Computed values

BLYP gives Cs2CuNbSe4 in Fddd an enthalpy of formation of -1.10 eV per atom.
r²SCAN gives PbHfO3 in Pbam an enthalpy of formation of -2.78 eV per atom.
revTPSS gives Ba5In4Te4S7 in Imm2 an enthalpy of formation of -1.38 eV per atom.
rVV10 predicts that Sr2SnSe5 in P2_12_12 has an enthalpy of formation of -1.20 eV per atom.
Experiment gives Y3Fe5O12 (Ia-3d) a formation enthalpy of -4980 kJ/mol (cubic garnet, powder, 298 K, oxide melt drop solution calorimetry). r²SCAN gives Y3Fe5O12 in Ia-3d an enthalpy of formation of -2.55 eV per atom.
In the lab, PdAu3 (alloy, Fm-3m) shows a formation enthalpy of -32 kJ/mol (298 K, direct reaction calorimetry). r2SCANh gives L12 PdAu3 in Pm-3m an enthalpy of formation of -0.10 eV per atom.
Measurements on YF3 (Pnma) find a formation enthalpy of -1718.8 kJ/mol (298 K). rVV10 predicts that orthorhombic YF3 in Pnma has an enthalpy of formation of -4.33 eV per atom.
PBE gives LuCo3 in R-3m an enthalpy of formation of -0.21 eV per atom.
LDA predicts that Na3MoO4Cl in P4/nmm has an enthalpy of formation of -2.21 eV per atom.
Measurements on TmAs (Fm-3m) find a formation enthalpy of -72.8 kcal/mol (NaCl structure). optB86b-vdW gives rock-salt TmAs in Fm-3m an enthalpy of formation of -1.57 eV per atom.
rVV10 predicts that Li3Al2 in R-3m has an enthalpy of formation of -0.19 eV per atom.
Experimentally, MgTe (P63mc) has a formation enthalpy of -1.08 eV/atom (powder, tabulated experimental enthalpy). AM05 gives wurtzite MgTe in P63mc an enthalpy of formation of -0.81 eV per atom.
revPBE gives Zn2Mo3O8 in P6_3mc an enthalpy of formation of -1.65 eV per atom.
When BaSi2O5 (Pnma) is measured, the formation enthalpy is -609 kcal/mol (298 K). HSEsol predicts that BaSi2O5 in Pnma has an enthalpy of formation of -3.12 eV per atom.
Measurements on TiNi (Pm-3m) find a formation enthalpy of -0.351 eV/atom (B2, 298.15 K, calorimetry). HSE06 gives TiNi austenite an enthalpy of formation of -0.41 eV per atom.
When Mn2SiO4 (Pnma) is measured, the formation enthalpy is -1730.5 kJ/mol (298 K). r2SCAN+U predicts that Mn2SiO4 in Pnma has an enthalpy of formation of -2.53 eV per atom.
In experiments on CuInSe2 (I-42d), the formation enthalpy is -200 kJ/mol. r2SCAN+D4 gives chalcopyrite CuInSe2 an enthalpy of formation of -0.55 eV per atom.
r2SCANh gives LuNi2B2C in I4/mmm an enthalpy of formation of -0.54 eV per atom.
BLYP gives scheelite ZrGeO4 an enthalpy of formation of -2.56 eV per atom.
Experimentally, BiOBr (P4/nmm) has a formation enthalpy of -297 kJ/mol. LAK gives tetragonal BiOBr in P4/nmm an enthalpy of formation of -1.22 eV per atom.
HSE06, corrected for spin-orbit coupling predicts that orthorhombic CaTa2O6 has an enthalpy of formation of -3.12 eV per atom.
rVV10 predicts that wurtz-stannite Cu2ZnSiS4 has an enthalpy of formation of -0.59 eV per atom.
Experimentally, YAu2 (I4/mmm) has a formation enthalpy of -253.8 kJ/mol (high-temperature direct synthesis calorimetry). PBE0 gives YAu2 in I4/mmm an enthalpy of formation of -0.88 eV per atom.
In the lab, Li2WO4 (R-3) shows a formation enthalpy of -1603.7 kJ/mol (hexagonal, 298 K). HSE06 gives Li2WO4 in R-3 an enthalpy of formation of -2.29 eV per atom.
Experiment gives YIr2 (Fd-3m) a formation enthalpy of -178 kJ/mol (give or take 0.029, by direct-synthesis calorimetry). SCAN gives C15 YIr2 an enthalpy of formation of -0.96 eV per atom.
vdW-DF-cx predicts that inverse Heusler Fe2CoSi in F-43m has an enthalpy of formation of -0.39 eV per atom.
SCAN gives NbS2Cl2 in C2/m an enthalpy of formation of -1.24 eV per atom.
SCAN predicts that AgCd2GaS4 in Pmn2_1 has an enthalpy of formation of -0.69 eV per atom.
revPBE+D3 gives monoclinic NaNiO2 an enthalpy of formation of -1.12 eV per atom.
Experimentally, FeS2 (Pa-3) has a formation enthalpy of -178.2 kJ/mol. revPBE+D3 gives pyrite FeS2 in Pa-3 an enthalpy of formation of -0.76 eV per atom.
PBEsol gives Cs2PdSe8 in I4_1/acd an enthalpy of formation of -0.49 eV per atom.
vdW-DF2 predicts that Ru2Ge3 in P-4c2 has an enthalpy of formation of -0.11 eV per atom.